A15 Mo3Si [Pm-3n]
functional: optB86b-vdW
volume: 14.6 Å³/atom
measured: volume 14.58 Å³/atom (diffraction)

triclinic K2B4O7 (potassium tetraborate) [#2]
functional: RPBE
formation energy: -2.26 eV/atom
measured: K2B4O7 (phase not stated): formation enthalpy -3326.3 kJ/mol (298 K)

cubic Laves phase Pt2Gd
functional: PBE0
volume: 18.9 Å³/atom
measured: volume 18.54 Å³/atom (diffraction)

monoclinic V2ZnBa2O8 [#14], at the r2SCAN geometry
functional: r²SCAN0
calculated band gap: 6.20 eV

AlB2-type HfB2 [P6/mmm]
functional: PBEsol
elastic constant C33: 469 GPa
elastic constant C44: 276 GPa
elastic constant C66: 277 GPa

211 MAX phase vanadium aluminum carbide
functional: vdW-DF-cx
isotropic shear modulus: 138 GPa
isotropic Young's modulus: 331 GPa
isotropic Poisson's ratio: 0.196
elastic constant C11: 352 GPa
elastic constant C12: 78.0 GPa
elastic constant C13: 109 GPa
measured: shear modulus 116 GPa (polycrystal, ultrasonic speeds of sound), Young's modulus 277 GPa (polycrystal, ultrasonic speeds of sound), Poisson's ratio 0.2 (211 MAX phase)

perovskite cesium calcium chloride, structure relaxed with r2SCAN+rVV10
functional: TASK
calculated band gap: 7.45 eV

calcite calcium carbonate
functional: r2SCAN
calculated least direct gap: 5.91 eV